Computed values

compound	symmetry	system	theory	remark	result	experiment
ordered Cd0.25Zn0.75O	#156	-	PBEsol	doubtful: the gap is so narrow that the bands may be crossed or inverted	calculated band gap 0.1 eV	Cd0.25Zn0.75O (alloy, P63mc): band gap = 2.46 eV (film, near-band-edge luminescence)
Zn3SSe2	#156	-0.5% uniaxial strain along [1-100]	PBE+D3(BJ)	-	hole mass (harmonic mean over directions) 0.278 m_e	-
Cd4HgTe5	I-4	-	PBE	-	volume 37 Å³/atom	-
CuGaSiO4	#9	-0.5% biaxial strain in the (001) plane	r2SCAN	-	energy relative to the unstrained cell 0.324 meV/atom; mean in-plane stress, positive in tension -0.939 GPa	-